First-principles data

Task: estimate the MACE-MPA-0 (machine-learned potential) result for a neutral V_Ga center (site 1 of 2) in MgGa3 [I4/mmm] (in the magnesium-rich limit, using a cell of 36 atoms).
Answer: formation energy 0.22 eV

When undoped ZnSnO3 (R-3) is measured, the band gap is 3.7 eV (powder, optical absorption).
Task: estimate the DFT (PBEsol) result for Cd substituting for Sn in ilmenite-type ZnSnO3 [R-3] (25% Cd).
Answer: theoretical widest gap in the density of states around EF 1.118 eV and theoretical ε(lowest unoccupied) − ε(highest occupied) 0.077 eV

Q: What does r2SCAN+D4 give for a neutral As_In center (site 1 of 3) in In5As3Sb2 [C2/m] (calculated in a cell of 30 atoms)?
A: The electronic density of states near the Fermi level (within about 0.4 eV) is 0.462 states/eV per atom.

Task: estimate the HSE06 hybrid DFT result for a Ga_Ge center (site 1 of 2) in Ag4CdGe2S7 [Cc] (on 1 of 4 sublattice sites) (remark: doubtful: it includes the strain energy of another functional's geometry).
Answer: ΔE_sub 0.26 eV

Q: What does r2SCAN meta-GGA give for the (10-10) surface of Sc2Zn2O5 [P-3m1] (11.0 Å film)?
A: The γ_surf is 1.31 J m-2.

Q: What does MACE-MPA-0+D3(BJ) (machine-learned potential) give for InAl3P3Sb [Pm]?
A: The V/N is 23.3 Å^3/atom.

Q: What does r2SCAN meta-GGA give for the (001) surface of YNiGa2 [Cmcm] (9.9 Å film)?
A: The E_vac − EF is 4.25 eV.

Task: estimate the r2SCAN meta-GGA result for Pt5Ag [P4/mmm].
Answer: electronic density of states near the Fermi level (within about 0.2 eV) 1.340 states/eV per atom

Q: What does HSE06 hybrid DFT give for a neutral V_Si center (site 2 of 5) in Sn3Si5C3Ge5 [Pm] (calculated in a cell of 32 atoms)?
A: The electronic density of states near the Fermi level (within about 0.4 eV) is 0.126 states/eV per atom.

Q: What does r2SCAN+rVV10 give for a neutral O vacancy (next to 1 Cu and 3 Ga) in CuGa4AlO8 [F-43m] (28-atom cell, from the pure elements)?
A: The formation energy is 3.98 eV.

Q: What does r2SCAN meta-GGA give for the (10-10) surface of CoNi2Zn [R-3m] (3.6 Å film)?
A: The γ_surf is 1.95 J m-2.

Task: estimate the MACE-MPA-0 (machine-learned potential) result for K2HgSeTe [P21/m].
Answer: V/N 39.2 Å^3/atom